Ba7Ru4O15Br2 (R-3m): theory against experiment

Volume
- measured: 18.31 Å³/atom (diffraction)
- calculated, r²SCAN: 18.47 Å³/atom